Calculated properties

Experiment gives I3In (P21/c) a band gap of 2.71 eV (powder, diffuse reflectance). When I3In [P-3] is calculated with HSE06 hybrid DFT, the calculated bandgap energy is 1.91 eV.

When AsOsS [P21] is calculated with r²SCAN+rVV10, the largest principal value of the r2SCAN BTE lattice thermal conductivity tensor at 300 K is 38.77 W/m·K.

We ran HSE06+D3 on LaF2 [P63/mmc] and found that its calculated minimum direct band gap is 2.09 eV, its crystal density is 5.94 g/cm³ and its decomposition energy (negative if stable) is 234 meV atom⁻¹.

When B2 GaNi is calculated with DFT (PBEsol), the crystal density is 8.99 g/cm³, the decomposition energy (negative if stable) is 37 meV atom⁻¹ and the total DOS at the Fermi energy is 0.42 per eV per atom.

When Cu2LiPd2 [R-3m] is calculated with r2SCAN meta-GGA, the formation energy from the elements is -0.23 eV atom⁻¹.

We ran PBEsol, with HSE06's band energies on half-Heusler ZrNiGe [F-43m] (carriers: holes) and found that its μ_p along the axis of maximum hole mobility, from full matrix elements is 99 cm² V⁻¹ s⁻¹, its p-type weighted mobility μ_p(m_d*/m_0)^(3/2) is 290 cm² V⁻¹ s⁻¹, its momentum scattering time of holes is 48 fs, its abs(S) at n_h = 10¹⁸ cm⁻³ (same model) is 550 μV K⁻¹, its percentage of hole resistivity due to acoustic phonon scattering (rounded to the nearest 5%) is 30 % and its m*_DOS,h (HSE06 bands) is 2.07 m₀.

We ran r²SCAN+rVV10 on the Ba4Bi2Te (301) surface [I-42d] and found that its E_surf is 0.64 J m⁻².

We ran r2SCAN meta-GGA on ZnSbAsO6 [P42nm] and found that its crystal density is 6.36 g/cm³, its decomposition energy (negative if stable) is 55 meV atom⁻¹ and its cohesive energy (E_coh) is 4.11 eV atom⁻¹.

When Ge2HfN4 [P-3m1] is calculated with r2SCAN meta-GGA, the K_0 is 100 GPa.

When Ba6Lu2O17Ti4 [P63/mmc] is calculated with r²SCAN+U, the shear modulus μ is 60 GPa and the Young's modulus (Y) is 154 GPa.

When WIrGa [F-43m] is calculated with r2SCAN meta-GGA, the formation energy from the elements is -0.25 eV atom⁻¹.

When ordered Cs2Si2Te1.5Se3.5 [Cc] is calculated with r²SCAN+rVV10, the r2SCAN-BTE κ_l ∥ a at 300 K is 0.26 W/m·K, the lattice thermal conductivity along the b axis at 300 K (BTE, r2SCAN) is 0.21 W/m·K, the phonon thermal conductivity along the c axis at 300 K from r2SCAN Boltzmann transport calculations is 0.25 W/m·K, the phonon mean free path at 50% cumulative lattice thermal conductivity at 300 K (BTE, r2SCAN) is 12.8 nm, the Tr(κ_L)/3 of the isotopically pure material at 300 K (BTE, r2SCAN functional) is 0.23 W/m·K and the relative weight of four-phonon processes in the scattering of heat-conducting phonons at 300 K (r2SCAN Boltzmann transport) is 16.9 %.